AcCaIr₃Ru (R3m); DFT (PBEsol); logarithmic average phonon frequency ω_log 8.0 meV; clean-limit London penetration depth 104 nm; ξ0 (clean limit) 12 nm; superconducting gap anisotropy on the Fermi surface 35 %; λep⟨(ħω)²⟩ 138 meV²
AuF₅Hg (P-1); hybrid DFT (HSE06); calculated direct band gap 3.98 eV
Al₃InY₂ (P6₃/mmc); DFT (r2SCAN); density ρ 4.84 g/cc; decomposition energy (negative if stable) 50 meV atom⁻¹; energy of cohesion 4.10 eV/atom; DOS at the Fermi level 0.57 per eV per atom
orthorhombic lithium hexafluoroaluminate; r2SCAN+rVV10; static dielectric constant ε0 6.9
Al₃Re₂Si (P4mm); DFT (PBEsol); calculated band gap Eg 0.00 eV
As₂La₃N₃O₈ (P1); r2SCAN+rVV10; decomposition energy (negative if stable) 165 meV atom⁻¹
ZnAs2 (Pna21); r2SCAN+D4 with independent particles and r2SCAN+D4's gap, where absorption reaches 1 per μm (remark: by direct transitions alone, 0.34 eV above the indirect gap); absorption onset (α = 1 μm⁻¹) 1.61 eV
rhombohedral boron monosulfide; r2SCAN+rVV10, averaged at 300 K; average effective mass of holes 0.60 m_0; vs observed: hole mass = 0.93 m_e (in the basal plane, 295 K, micro-ARPES)
Al₂LaZn₂ (I4/mmm); DFT (r2SCAN); frequency of the highest optical mode at q = 0 neglecting LO–TO splitting 266 cm-1; wavenumber of the softest optical phonon 88 cm-1; frequency ω for in-phase motion of lanthanum and its periodic copies 92 cm-1
Hf₂Pb (I4/mmm); DFT (PBEsol); lowest plasma frequency ωp along any direction 3.15 eV; free-carrier plasma frequency along the direction where it is highest 4.20 eV; rms group velocity of electrons at the Fermi energy 4.01 10⁵ m/s; resistivity scaling figure of merit ρ0 × λ 13.6 10⁻¹⁶ Ω m²; ρλ along the best axis 11.7 10⁻¹⁶ Ω m²; worst-axis ρλ product 20.3 10⁻¹⁶ Ω m²
Ag₂BGaSe₄ (I-4); r2SCAN+rVV10 (remark: without LO-TO splitting); highest-frequency Γ mode without LO–TO splitting 545 cm-1
CdFr₄P₂ (R-3m); r2SCAN+rVV10; E_form -0.41 eV/atom